[PET-OMat-S+D3(BJ) (machine-learned potential)] 1T-SnSe2 [P-3m1]: mean atomic volume = 25.7 A^3/atom; vs experiment: volume = 25.73 Å³/atom (diffraction)
[DFT-r2SCAN] Ge3C [P-4m2]: mean atomic volume = 17.0 A^3/atom
[DFT-PBEsol] O3-NaCoO2 [R-3m]: mean atomic volume = 9.3 A^3/atom
[SevenNet-0 (machine-learned potential)] alpha-Ta2C: mean atomic volume = 14.0 A^3/atom; vs experiment: volume = 13.77 Å³/atom (293 K, diffraction)
[PET-OMAD-S (machine-learned potential)] alpha-LiIO3: mean atomic volume = 12.6 A^3/atom; vs experiment: volume = 13.44 Å³/atom (diffraction)
[DFT-PBEsol] cubic NaO4Cl: mean atomic volume = 16.2 A^3/atom; vs experiment: volume = 15.88 Å³/atom (diffraction)
[r2SCAN+SOC] Si2N [P42/mnm]: mean atomic volume = 22.9 A^3/atom
[DFT-r2SCAN] zinc-blende CdTe [F-43m], (001) biaxial strain, ε = +3%: mean atomic volume = 35.8 A^3/atom; vs experiment: unstrained CdTe (F-43m): volume = 34.01 Å³/atom (diffraction)
[SevenNet-0 (machine-learned potential)] MgZn2O3 [P3m1], +1% uniaxial strain along [0001]: mean atomic volume = 12.4 A^3/atom
[DFT-r2SCAN] alpha-Sc, uniaxial strain ∥ [0001]: -1.5%: mean atomic volume = 24.6 A^3/atom; vs experiment: unstrained Sc (P63/mmc): volume = 24.97 Å³/atom (diffraction)
[DFT-PBEsol] ordered K0.5Li0.5I [P4/mmm]: mean atomic volume = 35.8 A^3/atom
[EAM (force field)] L12 PdCu3 [Pm-3m]: mean atomic volume = 12.7 A^3/atom; vs experiment: volume = 12.56 Å³/atom (diffraction)